In4Ga3AlN8 (No. 8), neutral missing indium atom (site 1 of 4), 32-atom simulation cell by DFT-PBEsol -> average outward breathing displacement of the defect's nearest neighbours 0.091 Å, largest displacement magnitude among host-lattice atoms 0.175 Å
alpha-WB (I41/amd) by DFT-PBEsol -> average volume per atom 10.3 Å^3/atom [observed: volume 10.27 Å³/atom (diffraction)]
WMoSe2Te2 (No. 6), sheet, 2L by PET-OMat-S+D3(BJ) (machine-learned potential) -> cleavage energy Ecl 0.56 J m-2
ScNb2VB4 (Amm2), (010) surface, 6.6 Å film by DFT-PBE -> mean nearest-neighbour distance 2.038 Å, extent of the slab's atomic coordinates along the surface normal 5.357 Å, min. internuclear distance 1.734 Å
NaBiO2 (C2/c), (001) surface, 9.6 Å film by hybrid DFT (HSE06) -> calculated lowest direct bandgap 2.946 eV
CdZn3O4 (No. 156), neutral missing oxygen atom (site 3 of 4), 32-atom simulation cell by HSE06@PBE -> calculated width of the largest electronic gap close to EF 1.852 eV, calculated E_LUMO − E_HOMO 1.852 eV [observed: CdZn3O4 (alloy, P63mc): band gap 2.46 eV (film, near-band-edge luminescence)]
Cs2YAgF6 (110) (No. 225), slab thickness = 6.6 Å by r2SCAN+D3(BJ) -> conduction band minimum below the vacuum level 2.75 eV
AuIn4 (Ccce) by DFT-PBE -> average volume per atom 25.9 Å^3/atom